Mn₂Ir [P4/mmm]; r2SCAN; cell volume per atom: 14 Å³/atom
Mn3FeGe3 [Cm]; r2SCAN; cell volume per atom: 15 Å³/atom
V₂MoO₇ [P1̄]; HSE06+D3; cell volume per atom: 14 Å³/atom
CoFeInO₄ [R3m]; r²SCAN+U; cell volume per atom: 12 Å³/atom
Ga₇Ge₂ [P2/m]; r2SCAN; cell volume per atom: 20 Å³/atom
Sn₄O(PO₄)₂ [I4̄2m]; r²SCAN+rVV10; cell volume per atom: 17 Å³/atom
Nb₃CrGaN [P2₁3]; r2SCAN; cell volume per atom: 14 Å³/atom
PtTi₂O₆ [C2/c]; r2SCAN; cell volume per atom: 12 Å³/atom
ZrTi₂O₅ [Cmcm]; r²SCAN+U; cell volume per atom: 13 Å³/atom
BiNbSbSe₆ [P1]; r²SCAN+rVV10; cell volume per atom: 27 Å³/atom
V2O5 [Cm]; r²SCAN+rVV10; cell volume per atom: 13 Å³/atom [experimental value: V2O5 (Pmmn): volume = 12.80 Å³/atom (292 K, diffraction)]
ScGaHfO₅ [P1̄]; r2SCAN; cell volume per atom: 13 Å³/atom
Y4GaN5 [Cmcm]; r2SCAN; cell volume per atom: 14 Å³/atom
MnRhAl₂ [I4/mmm]; r2SCAN; cell volume per atom: 14 Å³/atom
Hf₂ZrN₄ [C2/m]; r2SCAN; cell volume per atom: 13 Å³/atom
BaCuN [C2/c], spin-unpolarized; r2SCAN; cell volume per atom: 21 Å³/atom [experimental value: BaCuN (C2/c): volume = 20.67 Å³/atom (diffraction)]